As measured, NiBr2 (R-3m) has a formation enthalpy of -212.1 kJ/mol (298 K). rhombohedral NiBr2 in No. 166 was studied in LDA, where its formation energy equals -0.69 eV/atom.

Within PET-MAD-S 1.6 (machine-learned potential), Si8GeCSn6 in Amm2 is found to have a shear modulus (Hill average) of 36.54 GPa, a Young's modulus (Hill average) of 93.09 GPa, a highest zone-centre vibration of the computed cell of 528.2 cm⁻¹ and an energy of mixing from Si4GeSn3 and Si4CSn3 in the Pmm2 structure of -4.025 meV/atom.

GeSb2Se4 in R3m was studied in PET-OMat-S (machine-learned potential) (remark: doubtful: it includes the strain energy of another functional's geometry), where its formation energy equals -0.23 eV/atom.

Sr3AsCl3 in Pm-3m was studied in HSE06, where its theoretical widest gap near the Fermi level equals 2.358 eV and its theoretical gap between filled and empty levels equals 2.358 eV.

Within MACE-MPA-0 (machine-learned potential), the (110) surface of Fe3Sn in Fm-3m (8.4 Å film) is found to have a surface energy of 1.41 J/m2.

The (11-20) surface of anti-CdCl2-type Cs2O in R-3m (4.1 Å film) was studied in optB88-vdW (remark: doubtful: it includes the strain energy of another functional's geometry), where its surface energy equals 0.29 J/m2.

Se at the Sb position (SeSb) in trigonal InGaAsSb in No. 156 (sublattice concentration 1/9) was studied in PET-OMat-S (machine-learned potential), where its substitution energy equals -0.49 eV.

Within PBE, a neutral S self-interstitial (S_i) in monoclinic Cd4Hg2SSe5 in No. 8 (36-atom supercell, referenced to the pure elements) is found to have a formation energy of 1.26 eV.